First-principles data

At the r2SCAN+SOC level, the LaIr₄Ge₆ (001) surface (I4̄2m, No. 121) (13.4 Å film) shows a density of electronic states g(E) within roughly 0.2 eV on either side of the Fermi level of 0.469 states/eV per atom.

According to PET-OMat-S (machine-learned potential), a substitutional P impurity at the Sb site (site 1 of 2) in Zr₂TiNi₄Sb₄ (I4̄2m, No. 121) (1 in 12) has a substitution energy of 0.01 eV.

According to rev-vdW-DF2, Co₂HfSi₂ (I4/mmm, No. 139) has a density of electronic states g(E) within roughly 0.4 eV on either side of the Fermi level of 0.545 states/eV per atom.

According to GGA-PBEsol, Si8C7Ge (Amm2) has a density of electronic states g(E) within roughly 0.4 eV on either side of the Fermi level of 0.043 states/eV per atom.

At the r2SCAN+D3(BJ) level, corundum-type V₂O₃ (remark: doubtful: it includes the strain energy of another functional's geometry) shows a heat of formation of -2.65 eV/atom. When V2O3 (R-3c) is measured, the formation enthalpy is -1228 kJ/mol (298 K).

According to r²SCAN, SrPd₄In₆ (I4̄2m, No. 121) has a heat of formation of -0.58 eV/atom.

According to r2SCAN+rVV10, the (001) surface of InNiO3 (Pnma) (10.2 Å film) has a surface formation energy of 1.76 J/m2.

At the GGA-PBEsol level, U₂Co₃Si (P6₃/mmc, No. 194) shows a unit-cell parameter a of 5.037 Å, a cell length c of 7.436 Å, a ρ_calc of 13.84 g cm⁻³, a mean NN distance of 2.461 Å and a minimum distance between any two atoms of 2.362 Å. Experimentally, it has a = 5.139, c = 7.585 Å (MgZn2 type).

According to HSE, a substitutional Ag impurity at the Zn site in B3 ZnO (1 in 16) has a largest atomic spin magnetic moment of 0.232 μ_B.

At the r²SCAN level, K₂Hf₂Br₅Cl (Amm2, No. 38) (remark: doubtful: the cell and its end members may not have kept one structure) shows an energy of mixing ΔE_mix (reference states: KHfCl₃ and KHfBr₃, both in space group P63/mmc) of -0.140 meV/atom.

According to HSE, a substitutional Pb impurity at the Ga site (site 1 of 2) in Ga₃Al₂N₅ (Imm2, No. 44) (1 in 15) has a theoretical widest band gap in the vicinity of the Fermi level of 2.132 eV, a theoretical E_LUMO − E_HOMO of 0.696 eV, a total spin magnetic moment of the cell of 1 μ_B and a largest atomic spin magnetic moment of 0.193 μ_B. Experimentally, Al0.4Ga0.6N (alloy, wurtzite, P63mc) has a band gap of 4.22 eV (film, 295 K, optical transmission).

At the GGA-PBEsol level, Li6AsSb (P-6m2) shows an elastic stiffness coefficient c13 of 2.45 GPa, an elastic stiffness coefficient c33 of 84.87 GPa, an elastic stiffness coefficient c44 of 18.19 GPa, a Poisson's ratio (Voigt–Reuss–Hill average) of 0.180, a speed of sound (longitudinal, polycrystalline) of 4.946 km s⁻¹ and a transverse sound velocity vt of the polycrystalline aggregate of 3.090 km s⁻¹.